Calculated properties

We ran MACE-MPA-0 (machine-learned potential) on rhombohedral ordered FeSi₀.₈₇₅Ge₀.₁₂₅ (R3, no. 146) and found that its atomic volume is 11.0 Å³ per atom.
When rhombohedral BiKSTe (R3m, no. 160) is calculated with HSE06, the atomic volume is 31.9 Å³ per atom.
When orthorhombic GaKH₂ (Cmcm, no. 63) is calculated with r2SCAN, the atomic volume is 18.0 Å³ per atom.
When hexagonal Ga₂Au₂HfBa (P6̄m2, no. 187) is calculated with PET-OMAD-S (machine-learned potential), the atomic volume is 22.3 Å³ per atom.
When DyCd2 (P6/mmm) is calculated with r2SCAN, the atomic volume is 25.0 Å³ per atom.
When Y2O3 (R-3c) is calculated with MACE-MPA-0 (machine-learned potential), the atomic volume is 14.9 Å³ per atom. Measurements on Y2O3 (Ia-3) find a volume of 14.87 Å³/atom (diffraction).
We ran PBEsol on monoclinic NbTaAlScO₈ (Cm, no. 8) and found that its atomic volume is 12.7 Å³ per atom.
When orthorhombic VCl₂I (Cmcm, no. 63) is calculated with LDA, the atomic volume is 25.0 Å³ per atom.
When monoclinic PtNbGe (P2₁/m, no. 11) is calculated with MACE-MPA-0 (machine-learned potential), the atomic volume is 16.1 Å³ per atom.
We ran PBEsol on monoclinic CoMn₅PdFe₂ (Cm, no. 8) (remark: doubtful) and found that its atomic volume is 11.1 Å³ per atom.
We ran PBEsol on tetragonal RhFe₄Ti₅ (P4/mmm, no. 123) and found that its atomic volume is 12.8 Å³ per atom.
We ran PET-OMat-S (machine-learned potential) on hexagonal InAuTi₄C₂ (P6̄m2, no. 187) and found that its atomic volume is 14.6 Å³ per atom.